δ′-NbN (space group P63/mmc)
functional: DFT (r2SCAN)
V/N: 11 Å3/atom
measured: volume = 10.55 Å³/atom (diffraction)

Ge<sub>7</sub>Si<sub>5</sub> (space group Cm, monoclinic), (001)-plane biaxial strain: -3.6%
functional: PET-OMat-S (machine-learned potential)
V/N: 21 Å3/atom

TaGaSr<sub>2</sub>O<sub>6</sub> (space group I4/m, tetragonal), (001)-plane biaxial strain: +0.5%
functional: PET-OMat-S+D3(BJ) (machine-learned potential)
V/N: 13 Å3/atom
measured: unstrained TaGaSr2O6 (I4/m): volume = 12.27 Å³/atom (298 K, diffraction)

AsCl3 (space group P212121), -1% uniaxial strain along [001]
functional: rev-vdW-DF2
V/N: 28 Å3/atom

Zn<sub>5</sub>MgS<sub>6</sub> (space group P3m1, trigonal)
functional: PET-OMat-S (machine-learned potential)
V/N: 21 Å3/atom

alpha-quartz SiO<sub>2</sub>, under an applied pressure of 1.5 GPa
functional: rigid-ion Morse (force field)
V/N: 12 Å3/atom
measured: SiO2 (P3221) at ambient pressure: volume = 12.54 Å³/atom (diffraction)

SnSrNa<sub>2</sub>O<sub>4</sub> (space group P-6m2, hexagonal), uniaxial strain ε = -1.6% along [0001]
functional: DFT (PBE)
V/N: 16 Å3/atom

MoZr<sub>2</sub>SnS<sub>8</sub> (space group P3m1, trigonal)
functional: PBE+D3(BJ)
V/N: 21 Å3/atom

Pb2HfTiO6 (space group P4mm)
functional: DFT (PBE)
V/N: 14 Å3/atom

4H-SiC
functional: Vashishta (force field)
V/N: 10 Å3/atom
measured: SiC (R3m): volume = 10.33 Å³/atom (diffraction)

ordered ZrTa<sub>0.5</sub>Nb<sub>0.5</sub>N<sub>2</sub> (space group Pmm2, orthorhombic)
functional: optB88-vdW
V/N: 11 Å3/atom

ordered Ba<sub>0.5</sub>Ca<sub>0.5</sub>FCl (space group R-3m, rhombohedral)
functional: PET-MAD-S 1.6 (machine-learned potential)
V/N: 24 Å3/atom